DFT results

Within r2SCAN+rVV10, Cs3InO3 [C2/m] is found to have a volume of 24.6 Å³ per atom.
C24H22N4O6 [P-1, triclinic] was studied in r2SCAN+rVV10, where its volume equals 9.0 Å³ per atom.
Within DFT-r2SCAN, Ti5VC3 [C2/m, monoclinic] is found to have a volume of 12.7 Å³ per atom.
Within DFT-r2SCAN, Mo2Rh5Pt2 [C2/m, monoclinic] is found to have a volume of 14.5 Å³ per atom.
Within DFT-r2SCAN, Li4ZnTeO6 [C2, monoclinic] is found to have a volume of 9.3 Å³ per atom.
Within DFT-r2SCAN, PaNiAs [P-6m2] is found to have a volume of 18.0 Å³ per atom.
LaFe2GeSi [I4mm] was studied in DFT-r2SCAN, where its volume equals 17.7 Å³ per atom.
Within r2SCAN+rVV10, 2H-NbS2 [P63/mmc] is found to have a volume of 21.3 Å³ per atom.
La8CoCu2 [C2/m, monoclinic] was studied in DFT-r2SCAN, where its volume equals 31.3 Å³ per atom.
TlBiVBr6 [P-31c] was studied in r2SCAN+U+rVV10, where its volume equals 34.1 Å³ per atom.
Within DFT-r2SCAN, AgTiWO6 [C2/c, monoclinic] is found to have a volume of 12.1 Å³ per atom.
Ba2SnTeS5 [Cmc2_1, orthorhombic] was studied in r2SCAN+rVV10, where its volume equals 27.9 Å³ per atom.
Ti2Rh2Cu2InAl [P-4m2] was studied in DFT-r2SCAN, where its volume equals 14.6 Å³ per atom.
Ti5Al2Sn [I4/mcm] was studied in DFT-r2SCAN, where its volume equals 17.6 Å³ per atom.
Within DFT-r2SCAN, Au5Zn [P4/mmm, tetragonal] is found to have a volume of 16.9 Å³ per atom.
CaAu2Zn10 [Fmmm, orthorhombic] was studied in DFT-r2SCAN, where its volume equals 16.3 Å³ per atom.
Within r2SCAN+rVV10, Cs2Ag2ZrTe4 [C222, orthorhombic] is found to have a volume of 36.2 Å³ per atom. When Cs2Ag2ZrTe4 (C222) is measured, the volume is 35.74 Å³/atom (diffraction).
C30H24CuN6O10S2 [P-1, triclinic] was studied in r2SCAN+rVV10, where its volume equals 10.2 Å³ per atom.
YMg2Ge2 [I4/mmm] was studied in DFT-r2SCAN, where its volume equals 20.9 Å³ per atom.
Within DFT-r2SCAN, URu2Al10 [Cmcm, orthorhombic] is found to have a volume of 16.1 Å³ per atom.
Within r2SCAN+rVV10, Cs3Sc2CrSe6 [C2/m, monoclinic] is found to have a volume of 27.8 Å³ per atom.
Within r2SCAN+rVV10, Ta2VS6 [C2/m] is found to have a volume of 20.0 Å³ per atom.
Within DFT-r2SCAN, Ti8C3N2 [C2/m] is found to have a volume of 12.0 Å³ per atom.
TlCaVS4 [P2_1/m, monoclinic] was studied in r2SCAN+rVV10, where its volume equals 24.8 Å³ per atom.